1. IrSnTe [P21/c], -1.5% biaxial strain in the (001) plane: GGA-PBEsol calculated Eg^dir 0.620 eV
2. Rb2NaRhI4Br2 [C2/m], P = 2 GPa: MS2 calculated Eg^dir 1.790 eV
3. CsYSeTe [R3m]: HSE06 calculated Eg^dir 2.586 eV
4. Ba3V2O8 [R-3m]: LDA calculated Eg^dir 3.895 eV [experimental value: band gap 3.8 eV (powder, diffuse reflectance)]
5. CsRbPb2Cl6 [Pmn21], on the lattice of CsRbPb2Br6: rMS-RPBEl (remark: doubtful: it relaxed to a cell whose proportions differ from the given one's by over 8%) calculated Eg^dir 3.930 eV
6. In2PbBr6 [R3]: HSEsol calculated Eg^dir 2.779 eV
7. LuScAu2O6 [P2/m], +3% biaxial strain in the (100) plane: HISS calculated Eg^dir 2.554 eV, strain energy per atom 28.37 meV/atom, mean in-plane normal stress in the tension-positive convention 10.99 GPa
8. monoclinic HfO2 [P21/c]: vdW-DF3-opt2 calculated Eg^dir 4.109 eV [experimental value: smallest direct gap 5.61 eV (monoclinic, powder, 300 K, diffuse reflectance)]
9. CuTlI4 [I-4]: GGA-PBEsol calculated Eg^dir 0.377 eV
10. Cs3BrI2 [P-3m1]: HSE06 calculated Eg^dir 4.862 eV
11. tetragonal PbTiO3 [P4mm]: LDA (VWN) calculated Eg^dir 2.724 eV
12. AlNbO4 [P2_12_12]: HSE06 calculated Eg^dir 4.096 eV
13. Sc2SbAsO6 [R3m], (10-10)-plane biaxial strain: +0.8%: DSH calculated Eg^dir 6.293 eV
14. CsZnAs [C2/m], P = 2 GPa: r²SCAN calculated Eg^dir 1.409 eV
15. Ga5AlP2As4 [R3]: GAM calculated Eg^dir 0.807 eV
16. BaAl2O4 [P6_322], -1.5% axial strain in the [0001] direction: HSE06 calculated Eg^dir 5.742 eV, strain energy per atom 2.162 meV/atom, longitudinal stress in uniaxial tension (+) or compression (−) -3.063 GPa [experimental value: unstrained BaAl2O4 (P63): band gap 5.8 eV (approximate)]
17. NaCdClBr2 [P2_1/m]: GGA-PBEsol calculated Eg^dir 3.184 eV
18. Be2ZnSSe2 [Cmc2_1]: HSE06 calculated Eg^dir 4.395 eV
19. Cu3NbSe3Te [R3m]: DD-RSH-CAM calculated Eg^dir 2.830 eV
20. PbGeSeTe [R3m]: r²SCAN calculated Eg^dir 0.967 eV
21. beta-Y2Si2O7 [C2/m]: HSE06 calculated Eg^dir 6.607 eV
22. zincblende BeSe: DD-RSH-CAM calculated Eg^dir 5.814 eV [experimental value: smallest direct gap 5.5 eV (zincblende, direct gap at zone centre)]
23. B5P3AsSb [R3m]: TASK calculated Eg^dir 2.058 eV
24. Na2Ga2SSe3 [C2]: r2SCAN+D3(BJ) calculated Eg^dir 2.587 eV
25. AgGeSiP3 [Cm]: HSE06 (remark: doubtful) calculated Eg^dir 0.411 eV
26. LiCuAl2S4 [I-4], in the LiCuAl2Se4 lattice: DD-RSH-CAM calculated Eg^dir 4.205 eV
27. ZnGa2Se2 [C2/m], in the HgGa2Se2 lattice: GGA-PBEsol calculated Eg^dir 0.967 eV
28. scheelite-type ZrSiO4, +2.4% (001) biaxial strain, out-of-plane dimension fixed: r²SCAN calculated Eg^dir 4.543 eV
29. ScGaAl2N4 [Pmm2], (001)-plane biaxial strain: +4.5%: LAK calculated Eg^dir 3.508 eV
30. Li2O [P4_2/mnm], -0.75% axial strain in the [100] direction: PBEsol+D3(BJ) calculated Eg^dir 3.581 eV
31. Al3P2As [C222], P = 4.5 GPa: HSE06 calculated Eg^dir 2.094 eV
32. CuAu-type CuGaSe2: r²SCAN calculated Eg^dir 0.220 eV [experimental value: CuGaSe2 (chalcopyrite, I-42d): band gap 1.68 eV (300 K)]